A neutral Zr-on-Si antisite defect (site 2 of 2) in SnZrGe2Si2N8 (No. 6) (28-atom cell) was studied in AM05, where its calculated largest energy gap near the Fermi level equals 1.760 eV and its calculated energy gap between occupied and unoccupied states equals 1.760 eV. Within HSE, As incorporated on the Se sublattice in MgZn2S2Se (No. 156) (under +1.5% of biaxial strain in the (0001) plane (on the ordered crystal's own axes), 1 in 4) is found to have a calculated largest energy gap near the Fermi level of 2.001 eV and a calculated energy gap between occupied and unoccupied states of 0.000 eV. GeSi2N4 (No. 6) was studied in HSE06@PBE, where its calculated largest energy gap near the Fermi level equals 5.024 eV and its calculated energy gap between occupied and unoccupied states equals 5.024 eV. N substituting for O (site 3 of 4) in Sn3GeO8 (Pmmm) (1 in 16) was studied in HSE06@PBE, where its calculated largest energy gap near the Fermi level equals 2.605 eV, its calculated energy gap between occupied and unoccupied states equals 2.605 eV, its net spin magnetization integrated over the cell equals 1 μ_B and its maximum site-projected spin moment equals 0.303 μ_B. Within SCAN, Ti incorporated on the Ta sublattice in silver tantalate (No. 167) (1 in 8) (remark: doubtful: the moment doesn't fit the electron count, so bands are partly filled on this k-mesh) is found to have a calculated largest energy gap near the Fermi level of 2.114 eV and a calculated energy gap between occupied and unoccupied states of 0.000 eV. S substituting for N (site 2 of 4) in InGa5N6 (R3) (1 in 12) was studied in MS2, where its calculated largest energy gap near the Fermi level equals 1.264 eV and its calculated energy gap between occupied and unoccupied states equals 0.000 eV. Within PBE0@PBE, a neutral Se-on-S antisite defect (site 1 of 2) in Cd5ZnS2Se4 (No. 156) (36-atom cell) is found to have a calculated largest energy gap near the Fermi level of 2.232 eV. A neutral Cd vacancy (site 1 of 2) in CdZn2S3 (P3m1) (36-atom cell) was studied in GGA-PBE (remark: doubtful: the moment doesn't fit the electron count, so bands are partly filled on this k-mesh), where its calculated largest energy gap near the Fermi level equals 1.373 eV and its calculated energy gap between occupied and unoccupied states equals 0.000 eV. The neutral Si vacancy (site 4 of 5) in SnSi5N8 (No. 6) (28-atom cell) was studied in HSE03 (remark: doubtful: the cell, or its vacuum, may be too small for this result), where its calculated largest energy gap near the Fermi level equals 2.092 eV, its calculated energy gap between occupied and unoccupied states equals 1.035 eV, its net spin magnetization integrated over the cell equals 2 μ_B and its maximum site-projected spin moment equals 0.522 μ_B. Li2CaGeSO3 (No. 8) was studied in PBE+D3(BJ), where its calculated largest energy gap near the Fermi level equals 3.419 eV and its calculated energy gap between occupied and unoccupied states equals 3.419 eV. Within HSEsol, Cd2TeSe (No. 115) is found to have a calculated largest energy gap near the Fermi level of 1.230 eV and a calculated energy gap between occupied and unoccupied states of 1.230 eV. A neutral Al vacancy in Ga3AlO6 (R3) (40-atom cell) was studied in r2SCAN0, where its calculated largest energy gap near the Fermi level equals 3.071 eV, its calculated energy gap between occupied and unoccupied states equals 2.353 eV, its net spin magnetization integrated over the cell equals 3 μ_B and its maximum site-projected spin moment equals 0.653 μ_B. In the lab, Al0.5Ga1.5O3 (alloy, monoclinic beta, C2/m) shows a band gap of 5.15 eV (film, XPS energy loss onset). Mg incorporated on the Zn sublattice (site 1 of 2) in CdZn2Se3 (No. 186) (1 in 12) was studied in HSE06@PBE, where its calculated largest energy gap near the Fermi level equals 1.851 eV and its calculated energy gap between occupied and unoccupied states equals 1.851 eV. Mg incorporated on the Al sublattice (site 1 of 3) in InGa2Al3N6 (No. 156) (11.1% Mg) was studied in GGA-PBEsol, where its calculated largest energy gap near the Fermi level equals 1.503 eV and its calculated energy gap between occupied and unoccupied states equals 0.000 eV. Within rVV10, a neutral interstitial O atom in 2H-tungsten disulfide (24-atom cell) is found to have a calculated largest energy gap near the Fermi level of 0.715 eV and a calculated energy gap between occupied and unoccupied states of 0.715 eV. When undoped WS2 (P63/mmc) is measured, the band gap is 1.35 eV (indirect, bulk). Within r²SCAN, a neutral interstitial H atom in A-type yttrium oxide (No. 164) (30-atom cell) is found to have a calculated largest energy gap near the Fermi level of 4.190 eV and a calculated energy gap between occupied and unoccupied states of 0.000 eV. Experiment gives undoped Y2O3 (cubic, Ia-3) a band gap of 5.6 eV. Within r2SCAN+rVV10, the neutral S vacancy in 2H-zinc sulfide (36-atom cell) is found to have a calculated largest energy gap near the Fermi level of 2.347 eV and a calculated energy gap between occupied and unoccupied states of 2.347 eV. In experiments on undoped ZnS (2H, P63mc), the band gap is 3.91 eV (2 K, gap at Gamma). Within PBE+D3, Li incorporated on the Cd sublattice in CdZnTe2 (No. 156) (under -0.5% of biaxial strain in the (0001) plane, 11.1% Li) is found to have a calculated largest energy gap near the Fermi level of 0.939 eV and a calculated energy gap between occupied and unoccupied states of 0.000 eV. Within HSE, a neutral O vacancy (next to 1 In and 2 Ta) in wolframite InTaO4 (P2/c) (24-atom cell) is found to have a calculated largest energy gap near the Fermi level of 3.207 eV and a calculated energy gap between occupied and unoccupied states of 3.207 eV. Within HSE, GeSi2 (No. 156) is found to have a calculated largest energy gap near the Fermi level of 1.108 eV and a calculated energy gap between occupied and unoccupied states of 1.108 eV. Within r²SCAN, the neutral Sc vacancy (site 2 of 3) in YSc3InN5 (No. 44) (30-atom cell) (remark: doubtful: the moment doesn't fit the electron count, so bands are partly filled on this k-mesh) is found to have a calculated largest energy gap near the Fermi level of 1.339 eV and a calculated energy gap between occupied and unoccupied states of 0.000 eV. A neutral As-on-Sb antisite defect in GaAlAsSb (No. 156) (under -2% of biaxial strain in the (0001) plane (on the ordered crystal's own axes), 36-atom cell) was studied in PBE0@PBE, where its calculated largest energy gap near the Fermi level equals 1.953 eV and its calculated energy gap between occupied and unoccupied states equals 1.953 eV. Within HSE06@PBE, Zn incorporated on the Hg sublattice (site 2 of 2) in a sheet of Hg6Si2O7 (16.7% Zn) is found to have a calculated largest energy gap near the Fermi level of 3.089 eV and a calculated energy gap between occupied and unoccupied states of 3.089 eV. Within HSE06@PBE, the neutral Te vacancy (site 5 of 6) in CdZn5Te6 (No. 1) (24-atom cell) is found to have a calculated largest energy gap near the Fermi level of 1.764 eV and a calculated energy gap between occupied and unoccupied states of 1.764 eV. Within GGA-PBEsol, a neutral P-on-Li antisite defect in NaLiAsPN4 (No. 82) (32-atom cell) is found to have a calculated largest energy gap near the Fermi level of 1.459 eV and a calculated energy gap between occupied and unoccupied states of 1.459 eV. Within GGA-PBE, a neutral Se-on-Bi antisite defect (next to 1 Se and 5 Te) in a sheet of Bi2Sb2SeTe5 (20-atom cell) is found to have a calculated largest energy gap near the Fermi level of 0.285 eV and a calculated energy gap between occupied and unoccupied states of 0.000 eV. Al incorporated on the Si sublattice in GeSiO4 (No. 9) (25% Al) was studied in LDA, where its calculated largest energy gap near the Fermi level equals 3.887 eV and its calculated energy gap between occupied and unoccupied states equals 0.000 eV. Mg3ICl5 (No. 157) was studied in HSE, where its calculated largest energy gap near the Fermi level equals 5.986 eV and its calculated energy gap between occupied and unoccupied states equals 5.986 eV. Within r²SCAN, GaAl5P2Sb4 (No. 8) is found to have a calculated largest energy gap near the Fermi level of 0.791 eV and a calculated energy gap between occupied and unoccupied states of 0.791 eV. Within PBE0@PBE, BiSbAs2O10 (No. 2) is found to have a calculated largest energy gap near the Fermi level of 3.114 eV and a calculated energy gap between occupied and unoccupied states of 3.114 eV. Within r2SCAN+rVV10, S substituting for I (site 2 of 3) in a sheet of Mg4I3Br5 (16.7% S) is found to have a calculated largest energy gap near the Fermi level of 3.820 eV and a calculated energy gap between occupied and unoccupied states of 0.961 eV. Neutral interstitial Zr in monoclinic zirconia (24-atom cell) was studied in HSE06@PBE, where its calculated largest energy gap near the Fermi level equals 3.637 eV and its calculated energy gap between occupied and unoccupied states equals 1.051 eV. In the lab, undoped ZrO2 (P21/c) shows a band gap of 5.5 eV.